DFT results

r²SCAN run on CaGa4O7 (C2/c, #15) finished: mean atomic volume = 13.5 Å^3/atom; vs expt.: volume 13.36 Å³/atom (diffraction)
r²SCAN run on La4Os6O19 (I23) finished: formation energy = -2.09 eV atom⁻¹
r²SCAN run on Ba2GeAs2 (P2_1/c, #14), (11-1) slab finished: surface energy σ = 0.48 J m-2
r2SCAN+U run on Mn3(AsO4)2 (I-4, #82) finished: calculated band gap = 2.04 eV
Ziman's formula (on r2SCAN's electron-phonon coupling, with PBEsol's spin-orbit correction) run on YThN2 (R-3m, #166) finished: phonon-limited TCR at 300 K (r2SCAN, including any SOC correction) = 0.405 % per K
r²SCAN run on Cu2MgGeSe4 (I-42m, #121) finished: κ_L along the highest-κ direction at 300 K (r2SCAN, BTE) = 5.08 W/(m·K)
r2SCAN with independent particles and HSE06's gap, where absorption reaches 1 per μm run on NaInW2O8 (P2/c, #13), gap: HSE06, wavelength: 589, thickness: 500 (remark: by direct transitions alone, 0.05 eV above the indirect gap) finished: E(α = 1 μm⁻¹) = 4.88 eV
r²SCAN run on Mo3Al2C (P4_132, #213), (221) slab finished: surface energy σ = 2.27 J m-2
r²SCAN run on Y3ZrO (Pm-3m, #221) finished: mass per unit volume = 5.32 g/cc, E_hull (compound itself excluded from the hull) = 127 meV atom⁻¹, E_coh = 5.34 eV atom⁻¹, electronic density of states at the Fermi level N(E_F) = 0.73 per eV per atom
r2SCAN with the coupling to phonons run on Nb6Mo5Ru (Immm, #71) finished: electronic heat capacity coefficient calculated with r2SCAN, after any correction for spin-orbit interaction = 20.29 mJ/(mol K²)
r²SCAN run on Hf3Al2 (P4_2/mnm, #136), (112) slab finished: surface energy σ = 1.99 J m-2
r²SCAN run on Sc2RuZn3 (R-3m, #166), (02-21) slab finished: surface energy σ = 1.52 J m-2
r2SCAN+rVV10 run on Ba4P2O (Pbca, #61) finished: formation energy = -1.72 eV atom⁻¹
PBEsol, harmonic run on ScIr3B2 (P6/mmm, #191) finished: lowest zone-centre optic phonon wavenumber calculated with PBEsol (negative when imaginary) = -39 cm-1, highest zone-centre vibrational frequency in PBEsol neglecting LO–TO splitting = 694 cm-1, lowest phonon frequency at cell-doubling q-points (PBEsol, negative if imaginary) = -17 cm-1, PBEsol frequency of the most unstable phonon mode (negative, or 0 if no mode is unstable) = -39 cm-1, upper edge of the PBEsol phonon spectrum = 828 cm-1
r²SCAN run on Y6In2O (Fm-3m) finished: formation energy = -0.99 eV atom⁻¹
r2SCAN+rVV10 run on La2Rh2Zn (C2/c, #15) finished: mass per unit volume = 8.42 g/cc, E_hull (compound itself excluded from the hull) = 18 meV atom⁻¹, E_coh = 5.06 eV atom⁻¹, electronic density of states at the Fermi level N(E_F) = 0.52 per eV per atom